DFT results

In₂BP₃ (I4̄m2, tetragonal) was studied in r²SCAN, where its mean atomic volume equals 20.4 Å^3/atom. BaNbAuAs2 (I-4m2) was studied in HSE, where its electronic DOS in a window of about ±0.2 eV centered on the Fermi energy equals 0.713 states/eV per atom. Within GGA-PBEsol, AlZnNi₃Y (P2/m, monoclinic) (remark: without LO-TO splitting) is found to have a maximum zone-center phonon frequency (no LO-TO splitting) of 393 cm^-1. Within GGA-PBEsol, Ta2RhSi2 (P4/mbm) is found to have a C33 of 274.9 GPa, a C44 of 140.7 GPa, a Poisson's ratio (Hill) of 0.306, a polycrystalline longitudinal sound velocity of 5.605 km s⁻¹, a speed of sound (shear waves, polycrystal) of 2.965 km s⁻¹ and a Debye temperature from elastic constants of 403.5 K. Pb₂MgSSe₂ (P3̄m1, trigonal) was studied in HSE, where its computed E_gap equals 1.02 eV. Within vdW-DF2, LaAgOSe (P4/nmm) (+2% uniaxial strain along [001]) (remark: without LO-TO splitting) is found to have a maximum zone-center phonon frequency (no LO-TO splitting) of 407 cm^-1. Within r²SCAN, Cs3KAu2As2 (Pm) is found to have an electron band mass of 0.43 m₀. CsSrH2F (P4/mmm) (at 1 GPa) was studied in r²SCAN, where its minimum optical phonon frequency ω_min at the Γ point (imaginary modes negative) equals 52.19 cm^-1, its average ε∞ equals 2.788, its n_avg (long-wavelength limit, mean over directions) equals 1.670 and its ne − no equals -0.008. Within PBEsol+D3(BJ), ScAcTeO₆ (P312, trigonal) (under uniaxial strain of +2% in the [0001] direction, other dimensions fixed) (remark: without LO-TO splitting) is found to have a maximum zone-center phonon frequency (no LO-TO splitting) of 673 cm^-1. LaLu2Ga2 (I4/mmm) was studied in r²SCAN, where its minimum optical phonon frequency ω_min at the Γ point (imaginary modes negative) equals 60.99 cm^-1. MgPtPd2 (P4/mmm) (-2% biaxial strain in the (001) plane) was studied in HSE, where its mean atomic volume equals 15.0 Å^3/atom. NiZr₂Ge (P2₁/m, monoclinic) was studied in r²SCAN, where its mean atomic volume equals 17.9 Å^3/atom. BiAg₃ (Pmmn, orthorhombic) was studied in r2SCAN-L, where its computed E_gap equals 0.00 eV. Within HSE, Zn₆Te₅O (Pm, monoclinic) is found to have a heat of formation of -0.61 eV atom⁻¹. ordered AlP₀.₆As₀.₄ (I4̄m2, tetragonal) was studied in DFT-LDA (remark: doubtful), where its electron band mass equals 0.36 m₀. GaCuNi₂ (P4/mmm, tetragonal) (in the Pt₂CuGa lattice) was studied in r2SCAN+rVV10, where its electronic DOS in a window of about ±0.2 eV centered on the Fermi energy equals 0.372 states/eV per atom and its largest single-site spin moment (m_max) equals 0.000 μ_B. Within r²SCAN, ordered In₀.₅Ga₀.₅P₀.₇₅Sb₀.₂₅ (Cmm2, orthorhombic) is found to have a heat of formation of -0.32 eV atom⁻¹. InHgF₅ (Cmcm, orthorhombic) was studied in GGA-PBEsol, where its bulk modulus B equals 63 GPa. Within HSE06+D3(BJ), Cr2CP2 (C2/m) (on the lattice of V2CP2) is found to have an electronic DOS in a window of about ±0.2 eV centered on the Fermi energy of 0.549 states/eV per atom. In the lab, unstrained Au4Cr (Au4X structure, I4/m) shows an ordered moment of 3.2 μB (for Cr, literature magnetic measurement). Within GGA-PBEsol, Au₄Cr (C2/m, monoclinic) (biaxially strained by +4.5% in the (001) plane) is found to have an electronic DOS in a window of about ±0.4 eV centered on the Fermi energy of 0.507 states/eV per atom, a highest Γ-point phonon frequency of the simulation cell of 195.4 cm^-1, a largest single-site spin moment (m_max) of 3.587 μ_B, an elastic strain energy of 32.13 meV per atom and an average of the two in-plane principal stresses (tension taken as positive) of 6.040 GPa. Heusler SnPd₂Hf (Fm3̄m, cubic) (biaxially strained by -1.6% in the (001) plane) was studied in r2SCAN+D3(BJ)+SOC, where its mean atomic volume equals 17.4 Å^3/atom. Within HSE, In₂La₃ (Immm, orthorhombic) is found to have a heat of formation of -0.54 eV atom⁻¹. SnCu₃Te₄ (I4̄2m, tetragonal) was studied in PET-OMAD-S (machine-learned potential), where its heat of formation equals -0.08 eV atom⁻¹. Within HSE, BaMg2As2 (Fddd) (on the lattice of BaMg2P2) is found to have a computed smallest direct gap of 1.406 eV.